C4H7I2NS2 in Cc (at 2.5 GPa) was studied in HISS, where its calculated band gap equals 3.63 eV.
Within hybrid DFT (HSE06), Ta7Mo in R-3m is found to have a calculated band gap of 0.00 eV.
Within DFT (r2SCAN), In5GaAlP7 in R3m, #160 (+2.4% biaxial strain parallel to (0001)) is found to have a calculated band gap of 0.81 eV.
Na2SnF6 in P-31m was studied in HSE12s, where its calculated band gap equals 8.28 eV.
Within hybrid DFT (HSE06), SrMg2Sb2O8 in R-3, #148 (+2.25% biaxial strain in (0001), no Poisson relaxation) is found to have a calculated band gap of 3.60 eV.
Ti8Co3Ag in P4/mmm, #123 was studied in hybrid DFT (HSE06), where its calculated band gap equals 0.00 eV.
La2NiHfO6 in R-3 was studied in HSEsol (remark: not the ground state), where its calculated band gap equals 4.93 eV.
Ti4Au3 in I4/mmm, #139 was studied in WC, where its calculated band gap equals 0.00 eV.
Within N12-SX, Hf2N in P4_2/mnm, #136 is found to have a calculated band gap of 0.00 eV.
CrTe in I-4m2, #119 was studied in PBEsol+SOC (remark: not the ground state), where its calculated band gap equals 0.00 eV. When CrTe (B8_1 (NiAs type), P63/mmc) is measured, the band gap is 0 eV (metallic, no gap).
La5Y3Sb8 in R-3m, #166 was studied in HSEsol, where its calculated band gap equals 0.00 eV.
Li10SnP2S12 in P4_2mc, #105 was studied in hybrid DFT (HSE06), where its calculated band gap equals 3.12 eV.
Li2MgY3S6 in C2/m (+1.5% shear strain between [001] and [010]) was studied in HSEsol, where its calculated band gap equals 0.00 eV.
LaSO in Cmce, #64 (+3.6% [100]/[001] shear strain) was studied in evGW0@r2SCAN, where its calculated band gap equals 3.27 eV. Experiment gives unstrained LaSO (Cmce) a band gap of 2.56 eV (powder, diffuse reflectance).
Sr2Ni6Sn in C2/m, #12 (uniaxial [100] strain of -0.5%) was studied in HSE03, where its calculated band gap equals 0.00 eV.
Within MVS, Ca3OTe2 in P-3m1, #164 is found to have a calculated band gap of 1.70 eV.
Within mBEEF, TaNb3Fe8 in R3m, #160 (non-spin-polarized) is found to have a calculated band gap of 0.00 eV.
K4NiPtSe4 in Cm, #8 was studied in DFT (r2SCAN), where its calculated band gap equals 0.98 eV.
Na2O in Fd-3m (+2% biaxial strain in the (111) plane) was studied in r2SCAN+D3(BJ)-ATM, where its calculated band gap equals 1.43 eV.
CsScZnF6 in P312, #149 was studied in PBEsol+U, where its calculated band gap equals 6.22 eV.
Ca2AsH in P4/nmm was studied in PBE0, where its calculated band gap equals 2.14 eV.
Within hybrid DFT (HSE06), MgCdZn2S4 in R3m, #160 (+1.5% biaxial strain in (0001), no Poisson relaxation) is found to have a calculated band gap of 2.74 eV.
Within hybrid DFT (HSE06), BaLaFeSnO6 in Pc, #7 (remark: not the ground state) is found to have a calculated band gap of 3.22 eV.
TaVSi2As2 in P4mm was studied in hybrid DFT (HSE06), where its calculated band gap equals 0.00 eV.
BaAg2SiS3Se in P21 was studied in HISS, where its calculated band gap equals 2.35 eV.
CN2OS2 in P2_12_12_1, #19 was studied in HSE06+D3(BJ), where its calculated band gap equals 3.20 eV.
Within LMBJ, nitronium nitrate (N2O5) (at 2 GPa) is found to have a calculated band gap of 2.77 eV.
Within HISS, SrCu4Sn2 in I4/mcm is found to have a calculated band gap of 0.00 eV.
Pb5Cd2Se2Te5 in R3m, #160 was studied in DFT (LDA), where its calculated band gap equals 0.30 eV.
RbNa2P in Pmmn, #59 was studied in SOGGA11-X, where its calculated band gap equals 2.13 eV.
Within rVV10, C7H8N4S in P2_1, #4 (-3% biaxial strain in (001), no Poisson relaxation) is found to have a calculated band gap of 2.36 eV.
Within hybrid DFT (HSE06), Mg3Zn3S5Se in P1, #1 (uniaxial [100] strain of +1.2%) is found to have a calculated band gap of 3.67 eV.